DFT results

| formula | space group | case | expt. | method | remark | volume [Å³ per atom] |
|---|---|---|---|---|---|---|
| CuO | P42/mmc | - | CuO (C2/c): volume = 10.13 Å³/atom (diffraction) | PBE | - | 11.2 |
| GaAlAs2 | P3m1 | - | - | LDA | - | 22.4 |
| Cr4GaTlC2 | #187 | - | - | LDA | - | 11.5 |
| NbTiN2 | #187 | - | - | PBEsol | - | 10.1 |
| alpha-HgI2 | P42/nmc | +1.2% biaxial strain in the (001) plane | unstrained HgI2 (P42/nmc): volume = 39.46 Å³/atom (diffraction) | PET-OMAD-S+D3(BJ) (machine-learned potential) | - | 36.6 |
| fluorite TiO2 | Fm-3m | - | TiO2 (P42/mnm): volume = 10.41 Å³/atom (diffraction) | PBE | - | 9.4 |
| B20 cobalt monosilicide | #198 | - | - | RPBE | - | 11.1 |
| Cs2Ge2Cl5Br | #65 | - | - | PET-OMAD-S (machine-learned potential) | - | 29.1 |
| Pb2ZrSnO6 | R3m | at 2.5 GPa | - | LDA | - | 13.6 |
| LiBS2 | P3m1 | - | - | rev-vdW-DF2 | - | 15.1 |
| stannite copper zinc germanium selenide | #121 | - | volume = 21.73 Å³/atom (diffraction) | r2SCAN | - | 21.8 |
| Na2CO3 | C2/m | - | volume = 11.56 Å³/atom (295 K, diffraction) | PBEsol | - | 11.4 |
| ZrS2 | I41/amd | - | - | r2SCAN | - | 24.1 |
| BN | F-43m | at 4.5 GPa | BN (F-43m) at ambient pressure: volume = 5.91 Å³/atom (diffraction) | LDA | - | 5.7 |
| Cu2CoSnSe4 | Fmm2 | at 3 GPa | Cu2CoSnSe4 (I-42m) at ambient pressure: volume = 22.72 Å³/atom (diffraction) | PBEsol | - | 21.0 |
| TaInSe2 | #187 | - | - | MACE-MPA-0 (machine-learned potential) | - | 24.2 |
| CsCl-type CuZr | - | - | - | rSCAN | - | 17.2 |
| Ge3Si3N8 | #146 | -1.5% uniaxial strain along [0001] | - | PET-OMAD-S (machine-learned potential) | - | 10.3 |
| AgCuCr2Se4 | Cm | +1% biaxial strain in the (001) plane | - | LDA | - | 18.9 |
| Na2CaNI | #123 | -3% uniaxial strain along [100] | - | PET-OMat-S (machine-learned potential) | - | 22.9 |
| VCr2N3 | #187 | - | - | SevenNet-0 (machine-learned potential) | - | 8.5 |
| BaSrHf2O6 | #123 | +1% biaxial strain in the (001) plane | - | PET-OMAD-S (machine-learned potential) | - | 14.2 |
| Hf2CrN3 | #139 | - | - | PET-OMat-S (machine-learned potential) | - | 11.0 |
| SbBP2 | #156 | - | - | PBE | - | 19.6 |
| GaAlSe3 | #8 | - | - | LDA | - | 21.9 |
| KLi6BiO6 | #166 | - | volume = 10.65 Å³/atom (293 K, diffraction) | MACE-MPA-0 (machine-learned potential) | - | 11.3 |
| In3PAsSb | Cm | -1.5% uniaxial strain along [100] | - | r2SCAN | - | 29.4 |
| wurtzite gallium antimonide | #186 | -1.5% uniaxial strain along [11-20] | - | LDA | - | 27.3 |
| Pt2Si (diplatinum silicide) | #194 | at 4 GPa | Pt2Si (I4/mmm) at ambient pressure: volume = 15.49 Å³/atom (diffraction) | PBEsol | - | 14.3 |
| C14 SrMg2 | P63/mmc | - | volume = 31.40 Å³/atom (diffraction) | PBE | - | 31.3 |
| Cd5STe4 | #160 | -1.6% uniaxial strain along [11-20] | - | PBEsol | - | 32.0 |
| L12 Pt3Fe | - | - | volume = 14.42 Å³/atom (diffraction) | optB86b-vdW | not the ground state | 14.7 |